DFT results

* Mg3BN3 [P4/mmm]: PBEsol (remark: without LO-TO splitting) highest optical phonon frequency at Γ 1744 cm^-1
* ZnCd4S2Se3 [R3m, No. 160], +1% equibiaxial strain in (0001): r2SCAN (remark: without LO-TO splitting) highest optical phonon frequency at Γ 292 cm^-1
* galena (PbS) [Fm-3m, No. 225], +1% uniaxial deformation along [110], cell otherwise fixed: MACE-MPA-0 (machine-learned potential) (remark: without LO-TO splitting) highest optical phonon frequency at Γ 15 cm^-1 [measured: unstrained PbS (Fm-3m): highest zone-centre phonon = 65 cm⁻¹ (at 300 K)]
* GaPSSe3 [P1]: PBE0 (remark: without LO-TO splitting) highest optical phonon frequency at Γ 527 cm^-1
* KInF2Cl2 [P4/mmm]: PBEsol (remark: without LO-TO splitting) highest optical phonon frequency at Γ 508 cm^-1
* YHBrI [P63mc, No. 186], -1% uniaxial strain parallel to [0001]: PET-OMAD-S+D3(BJ) (machine-learned potential) (remark: without LO-TO splitting) highest optical phonon frequency at Γ 1056 cm^-1
* AuCu2Zn [I-4m2, No. 119]: PET-OMat-S (machine-learned potential) (remark: without LO-TO splitting) highest optical phonon frequency at Γ 188 cm^-1
* RuAsTe [P21/c, No. 14], [100], [010] shear strain component = +3.6%: PBEsol (remark: without LO-TO splitting) highest optical phonon frequency at Γ 309 cm^-1
* TaVMoCu [F-43m, No. 216]: PBEsol (remark: without LO-TO splitting) highest optical phonon frequency at Γ 225 cm^-1
* MgSnZn2Te4 [C2/m, No. 12], same cell size and shape as CdSnZn2Te4: r2SCAN (remark: without LO-TO splitting) highest optical phonon frequency at Γ 197 cm^-1
* SrCaZn2Cl8 [I-4, No. 82], [001], [110] shear strain component = +5.4%: r2SCAN (remark: without LO-TO splitting) highest optical phonon frequency at Γ 294 cm^-1
* alpha-quartz SiO2 [P3221], +4.5% shear strain between [1-100] and [0001]: PBEsol (remark: without LO-TO splitting) highest optical phonon frequency at Γ 1149 cm^-1 [measured: unstrained SiO2 (P3221): highest zone-centre phonon = 1157 cm⁻¹ (1.5 K, infrared reflectivity fit)]
* Ge2STe [Cm, No. 8], +1% equibiaxial strain in (100): SevenNet-l3i5 (machine-learned potential) (remark: doubtful: it relaxed to a cell whose proportions differ from the given one's by over 8%; without LO-TO splitting) highest optical phonon frequency at Γ 211 cm^-1
* BaAuIn3 [I4mm]: r2SCAN (remark: without LO-TO splitting) highest optical phonon frequency at Γ 145 cm^-1
* Ca2ZrMnO6 [Fm-3m, No. 225]: PBEsol (remark: not the ground state; without LO-TO splitting) highest optical phonon frequency at Γ 874 cm^-1
* Sr3GaO [Pm-3m, No. 221]: PET-OMAD-S (machine-learned potential) (remark: without LO-TO splitting) highest optical phonon frequency at Γ 247 cm^-1